Simulation summary

When Ba2Mn3F10 [C2/m, monoclinic] is calculated with r2SCAN, the maximum site-projected spin moment is 4.610 μ_B. We ran PBE+U on NaV3Fe2O8 [R3m, rhombohedral] and found that its maximum site-projected spin moment is 4.280 μ_B. When KVF5 [Pmc21, orthorhombic] is calculated with r2SCAN, the maximum site-projected spin moment is 0.960 μ_B. We ran PBE on Y3Ni13B2 [P6/mmm] and found that its maximum site-projected spin moment is 0.330 μ_B. When a two-dimensional structure of FeCl3 is calculated with LDA, the maximum site-projected spin moment is 3.711 μ_B. When HfNbTi2O8 [Pmmm, orthorhombic] (+2% biaxial strain in the (100) plane) is calculated with PBE, the maximum site-projected spin moment is 0.179 μ_B, the strain energy is 8.927 meV atom⁻¹ and the mean in-plane stress (negative in compression) is 6.293 GPa. When a two-dimensional structure of VCrCl6 (+1% uniaxial strain in its plane, at right angles to a shortest lattice vector) is calculated with r2SCAN, the maximum site-projected spin moment is 2.952 μ_B. When Cs2Li2CrO4 [P-1, triclinic] is calculated with PBE+U, the maximum site-projected spin moment is 1.980 μ_B. When NaMnO2 [P-1, triclinic] (+0.5% uniaxial strain along [001]) is calculated with vdW-DF, the maximum site-projected spin moment is 3.461 μ_B. When unstrained NaMnO2 (P-1) is measured, the ordered moment is 2.92 μB (for Mn, neutron powder diffraction). When RbBiV2O7 [Pmc21] is calculated with r2SCAN, the maximum site-projected spin moment is 0.000 μ_B. When Mn2ZrWO8 [Amm2] is calculated with HSE06, the maximum site-projected spin moment is 3.184 μ_B. We ran r2SCAN on Sr5Fe2WO10 [I4/mmm, tetragonal] and found that its maximum site-projected spin moment is 3.850 μ_B.